Calculated properties

crystal, symmetry, measured, functional, remark, result
body-centered cubic Na, -, a = 4.28 Å, RPBE, -, a 4.288 Å
LiLuF4, "I4_1/a, tetragonal", "band gap 10.4 eV (scheelite, single crystal)", LAK, -, calculated band gap 7.9 eV
hexagonal Laves phase CaMg2, -, "volume 28.74 Å³/atom (293 K, diffraction)", "PET-OMat (a learned potential that was trained on PBE), at its own relaxed structure and not DFT's", -, mean atomic volume 28 Å^3/atom
Co3Al2Si3O12, Ia-3d, -, BLYP, -, spin contribution to the Co magnetic moment 2.55 μ_B
Na2In2GeSe6, Cc, band gap 2.47 eV (monoclinic), r2SCAN+D4, -, calculated smallest direct gap 1.84 eV
marcasite FeTe2, -, "a = 5.29, b = 6.27, c = 3.86 Å (on the paper's own axes)", HSEsol, -, a 5.166 Å; unit-cell parameter b 6.178 Å; unit cell dimension c 3.838 Å
EuWO4, I41/a, "a = 5.411, c = 11.936 Å (scheelite type)", r2SCAN+D3, D3 may have made this false, a 5.358 Å; unit cell dimension c 11.662 Å
Ba(IO3)2·H2O, "C2/c, monoclinic", "formation enthalpy -1337 kJ/mol for Ba(IO3)2(H2O) (monoclinic, 298 K)", r2SCANh, -, heat of formation -1.1 eV/atom